First-principles data

GW (G0W0 from PBE) gives 2H-YCuO2 in P63/mmc a theoretical band gap Eg of 3.75 eV. As measured, YCuO2 (phase not stated) has an optical gap of 3.5 eV. HSE06@PBE gives MgCd3O4 in P3m1 a theoretical band gap Eg of 1.40 eV. HSE06@PBE predicts that zinc-blende GeC in F-43m (+2% biaxial strain in the (001) plane, other dimensions held) has a theoretical band gap Eg of 2.19 eV. PBEsol gives scandium orthoaluminate (ScAlO3) in R32 (on the lattice of GaAlO3) a theoretical band gap Eg of 4.42 eV. PBE predicts that CuPt-type InAlP2 has a theoretical band gap Eg of 1.40 eV. Measurements on Al0.5In0.5P (alloy, F-43m) find a smallest direct gap of 2.61 eV (film, 6e+17 carriers per cm³, p-type cladding layer in laser structure, photoreflectance). GW (G0W0 from PBE) gives BeLa3PS4 in P-43m (+2% biaxial strain in the (001) plane) a theoretical band gap Eg of 2.14 eV. rSCAN gives NbVO5 in Cm (+4.5% shear strain between [010] and [100]) a theoretical band gap Eg of 2.07 eV. HSE06@PBE gives Cd3SSeTe in P1 (Cm order with 71% unlike pairs) a theoretical band gap Eg of 1.13 eV. PBE gives TaNbMn2Ru4 in R-3m (-3% biaxial strain in the (0001) plane, other dimensions held) a theoretical band gap Eg of 0.00 eV. HSE06@PBE predicts that β-Si3N4 in P63/m (+1.2% biaxial strain in the (0001) plane) has a theoretical band gap Eg of 5.89 eV. Measurements on unstrained Si3N4 (amorphous) find a band gap of 5.0 eV (stoichiometric). PBEsol gives a two-dimensional crystal of vanadium(IV) selenide (VSe2) (+1% uniaxial strain along a shortest lattice vector, other dimensions held) (remark: not the ground state) a theoretical band gap Eg of 0.00 eV. PBEsol predicts that AlB2N3 in P63/mmc (at 6 GPa) has a theoretical band gap Eg of 1.74 eV. GW (G0W0 from PBE) gives AsAlN2 in P3m1 a theoretical band gap Eg of 0.31 eV. RPBE+D3 predicts that La2Au4AgPb in R-3m has a theoretical band gap Eg of 0.00 eV. r2SCAN predicts that Sr2HfSnO6 in P4/mmm has a theoretical band gap Eg of 3.46 eV. LDA predicts that AlB6N7 in Fmm2 (at 1 GPa) has a theoretical band gap Eg of 2.90 eV. HSE06@PBE predicts that calcite lutetium orthoborate in R-3c has a theoretical band gap Eg of 7.17 eV. HSE06 gives LaY2AlO6 in Pmn21 (on the lattice of LaLu2AlO6) a theoretical band gap Eg of 5.48 eV. HSE06@PBE predicts that Zr2N2S in P63/mmc (+1.5% shear strain between [1-100] and [11-20]) has a theoretical band gap Eg of 1.64 eV. Experimentally, Zr2N2S (P63/mmc) has an optical gap of 2.9 eV (film, nanostructure, 99 nm, ellipsometry). PBE+D3(BJ) predicts that InGa3S4 in P3m1 (+3% uniaxial strain along [1-100], other dimensions held) has a theoretical band gap Eg of 0.94 eV. PBEsol predicts that Pb2HfSnO6 in P4/mmm has a theoretical band gap Eg of 2.40 eV. HSE06 gives SnSi2Ge3 in P3m1 a theoretical band gap Eg of 0.00 eV. LDA predicts that HfSnO4 in I41/a (at 8 GPa) has a theoretical band gap Eg of 3.24 eV. optB88-vdW predicts that HfZrS4 in C2/m has a theoretical band gap Eg of 0.86 eV.